Calculated properties

KLiPuCl5 in C2/c, no. 15 by r2SCAN+U → computed band gap E_g 2.00 eV
Ag3Bi3TiS8 in R-3m, no. 166 by r2SCAN → computed band gap E_g 0.63 eV
Mn6(P3O10)(P2O7)2 in P21/m by HSE06 → computed band gap E_g 0.00 eV
Cu4PbP10 in R3m, no. 160 by r2SCAN → computed band gap E_g 0.60 eV
Cs2TiPo3 in Cmcm, no. 63 by r2SCAN+rVV10 → computed band gap E_g 0.47 eV
MgAg4P2 in R-3m, no. 166 by HSE06 → computed band gap E_g 0.00 eV
NiIr2 in I4/mmm, no. 139 by HSE06 → computed band gap E_g 0.00 eV
monoclinic SrNb2O6 by HSE06 → computed band gap E_g 4.53 eV [observed: band gap = 4.18 eV (powder, UV-vis diffuse reflectance absorption edge)]
BaSr2Hf2O7 in I4/mmm, no. 139 by HSE06 → computed band gap E_g 5.16 eV
La5IrS4 in I4/m, no. 87 by HSE06 → computed band gap E_g 0.00 eV
BaNiAuP in P4/nmm by HSE06 → computed band gap E_g 0.00 eV
C16H11F3N2O3 in P-1, no. 2 by HSE06 → computed band gap E_g 3.35 eV
CuV2O6 in C2/c, no. 15 by HSE06 → computed band gap E_g 3.62 eV
Y5PdTe4 in I4/m, no. 87 by r2SCAN+rVV10 → computed band gap E_g 0.00 eV
K4UTa3O12 in Im-3m, no. 229 by HSE06 → computed band gap E_g 3.35 eV
Cs2Ag2ZrS4 in C222, no. 21 by HSE06 → computed band gap E_g 3.08 eV
Li6NI2Br in I4/m by r2SCAN → computed band gap E_g 3.07 eV
LaScZrIr2 in I-4m2 by r2SCAN → computed band gap E_g 0.00 eV
Ti4PSe5 in C2/m, no. 12 by r2SCAN → computed band gap E_g 0.00 eV
InVO2(SeO3)2 in Pm by GW (G0W0@r2SCAN) → computed band gap E_g 3.75 eV
NaH5P2O6 in Cc by r2SCAN → computed band gap E_g 6.92 eV
double perovskite Pb2MgTeO6 in R-3, no. 148 by HSE06 → computed band gap E_g 4.02 eV
CuPdSe3 in P21/m, no. 11 by HSE06 → computed band gap E_g 0.00 eV
CrRh in C2/m, no. 12 by r2SCAN → computed band gap E_g 0.00 eV